DFT results

GaAlN2 (P-6m2) was studied in LAK, where its calculated band gap E_g equals 2.7 eV.
Within HSE06@PBE, BaHgGeSe4 (Ama2) ([001]–[010] shear strain: +3.6%) is found to have a calculated band gap E_g of 2.2 eV. Experiment gives unstrained BaHgGeSe4 (Ama2) a band gap of 2.49 eV (powder).
Within DFT-PBEsol, Cu2S (Pn-3m) (-1.5% biaxial strain in the (001) plane) is found to have a calculated band gap E_g of 1.2 eV. In experiments on unstrained Cu2S (γ), the band gap is 1.21 eV (300 K, bulk sample, transmission and reflection).
A sheet of ZrPtS4 was studied in DFT (LDA), where its calculated band gap E_g equals 0.7 eV.
Within PW91, YInAlN3 (I4mm) is found to have a calculated band gap E_g of 0.9 eV.
Within GFN1-xTB (tight binding), W3ZrS4Se4 (P-6m2) (remark: doubtful: it relaxed to a cell whose proportions differ from the given one's by over 8%) is found to have a calculated band gap E_g of 0.2 eV.
cubic LaAlO3 was studied in DFT-PBEsol, where its calculated band gap E_g equals 3.4 eV. Experimentally, LaAlO3 (perovskite, R-3c) has a band gap of 5.6 eV.
Within HSE06@PBE, 2H-WTe2 (P63/mmc) is found to have a calculated band gap E_g of 1.2 eV. In the lab, WTe2 (6-layer polytype, Pmn21) shows a band gap of 0.03 eV (film, doped, 2 layers, 10 K, ARPES).